When CuNbO3 (No. 14) (+1% (001) biaxial strain) is calculated with mBJ, the calculated band gap is 0.57 eV. In the lab, unstrained CuNbO3 (C2/m) shows an optical gap of 2.0 eV (at an unstated temperature).
When B4C4CaSr (No. 97) is calculated with HSE, the calculated band gap is 0.95 eV.
We ran GAM on Co4FePtNi12 (P-1) and found that its calculated band gap is 0.00 eV.
We ran TM on Ru3Se4 (No. 166) and found that its calculated band gap is 0.00 eV.
When Ag3Co (No. 221) is calculated with r2SCAN+SOC, the calculated band gap is 0.00 eV.
When BeHgSe3Zn (No. 8) is calculated with HSE, the calculated band gap is 1.81 eV.
We ran r²SCAN on Mo2PtSe2Te4 (No. 187) (+2% (0001) biaxial strain) and found that its calculated band gap is 0.00 eV.
We ran optB88-vdW on F6PTl (No. 148) and found that its calculated band gap is 6.27 eV.
When CoNbSi2Zr (No. 119) is calculated with rSCAN, the calculated band gap is 0.00 eV.
When Al3AuGe2In3 (No. 189) is calculated with WC, the calculated band gap is 0.00 eV.
We ran HSE on AlAs4Ga6N3 (No. 44) and found that its calculated band gap is 0.42 eV.
We ran HSE on CHfRu3 (No. 221) and found that its calculated band gap is 0.00 eV.
We ran HSE06+D3 on AlGaS2 (No. 8) (lattice fixed to that of AlGaSe2) and found that its calculated band gap is 2.35 eV.
When LaFeCuAl5 (Imm2) (+4.5% shear strain between [001] and [010]) is calculated with mBEEF, the calculated band gap is 0.00 eV.
When Hf2PtS6 (No. 148) (lattice fixed to that of Hf2PtSe6) is calculated with HSE06+D3(BJ), the calculated band gap is 2.24 eV.
We ran LDA on Ca2Cl3Cs2FH2 (No. 69) and found that its calculated band gap is 3.06 eV.
When AlCuF4 (No. 215) is calculated with B3LYP, the calculated band gap is 2.56 eV.
We ran HSE on c-N4Zr3 (No. 220) and found that its calculated band gap is 1.58 eV. Experiment gives it a band gap of 1.6 eV (cubic (c-N4Zr3)).
When MgHg2S3 (Cc) (+1.2% uniaxial strain along [010]) is calculated with CAM-B3LYP, the calculated band gap is 4.15 eV.
When HfN2SiTi4 (No. 187) is calculated with HSE12s, the calculated band gap is 0.00 eV.
When Hg2Zn5S7 (I-4m2) is calculated with LDA, the calculated band gap is 1.01 eV.
We ran rev-vdW-DF2 on AgSbSe2 (No. 99) and found that its calculated band gap is 0.00 eV. Measurements on AgSbSe2 (Fm-3m) find a band gap of 0.58 eV (298 K).
When La5P4Sb (No. 71) (lattice fixed to that of La5As4Sb) is calculated with MS-PBEl, the calculated band gap is 0.00 eV.
When As2PdU (No. 129) is calculated with GGA-PBEsol, the calculated band gap is 0.00 eV.